Simulation summary

PBEsol run on LaY₂ScP₄ (Imma, No. 74), -2.25% biaxial strain in the (001) plane finished: computed band gap = 0.00 eV
HSE06 run on Cs4CrSe4 (I-42m) finished: computed band gap = 2.03 eV
GFN1-xTB (tight binding) run on InB₅P₃As₃ (Cm, No. 8), +4.5% shear strain between [100] and [010] (remark: doubtful: it relaxed to a cell whose proportions differ from the given one's by over 8%) finished: computed band gap = 0.00 eV
r2SCAN run on InGa₅N₃As₃ (Pmm2, No. 25) finished: computed band gap = 0.00 eV
HSE06 run on Rb₂BaPb₂Te₄ (C2/m, No. 12) finished: computed band gap = 1.30 eV
HSE06+D3(BJ) run on C₁₂H₂₄N₂S₂ (P1̄, No. 2), at 3 GPa (remark: doubtful: the cell isn't fully relaxed) finished: computed band gap = 2.85 eV
HSE06 run on CaAl2Te4 (P-42m) finished: computed band gap = 1.96 eV
HSE06+D3 run on Ga₂SeS (Cm, No. 8), -3% uniaxial strain along [100], other dimensions held finished: computed band gap = 1.86 eV
r²SCANh run on Zn₃STe₂ (Imm2, No. 44) finished: computed band gap = 2.12 eV
HSE06 run on HfMn2Zn3 (P4/mmm), on the lattice of HfTi2Zn3 finished: computed band gap = 0.00 eV
GW (G₀W₀@HSE06) run on GaBN2 (P3m1) finished: computed band gap = 5.34 eV
vdW-DF-C09 run on MgZn₇O₈ (Cm, No. 8), +1.6% biaxial strain in the (100) plane finished: computed band gap = 1.08 eV
N12 run on Ta9Ir (C2/m) finished: computed band gap = 0.00 eV
r2SCAN run on Ta2Nb2SiC2 (R3m) finished: computed band gap = 0.00 eV
HSE06 run on MgMnSi (P4/nmm, No. 129), +2.4% uniaxial strain along [001], other dimensions held finished: computed band gap = 0.00 eV
vdW-DF-cx run on Hf₃Se₄Te₂ (C2/m, No. 12), at 0.5 GPa finished: computed band gap = 0.00 eV
HSE06 run on NbRh₂Co (Ama2, No. 40) finished: computed band gap = 0.00 eV
HSE06 run on CdSnSTe (Cm, No. 8), at 1.5 GPa finished: computed band gap = 0.00 eV
r2SCAN run on PtMn (P4/mmm, No. 123), +3% biaxial strain in the (100) plane finished: computed band gap = 0.00 eV; vs experiment: unstrained PtMn (P4/mmm): band gap = 0 eV (metallic, no gap)
HSE06 run on CaCu₄SbAs (Cmmm, No. 65) finished: computed band gap = 0.00 eV
PBEsol run on ZrNi3Ge2Si2 (Pm), +1.8% shear strain between [010] and [100] finished: computed band gap = 0.00 eV
PBEsol run on SrSn2Se3 (Immm), +2.4% uniaxial strain along [010], other dimensions held finished: computed band gap = 0.48 eV
HSE06 run on GaAl₄BP₆ (P3m1, No. 156) finished: computed band gap = 1.69 eV
PBEsol+DMFT run on Ti₂Fe₂Ir₂SnAl (P4̄m2, No. 115), -2% uniaxial strain along [110] finished: computed band gap = 0.00 eV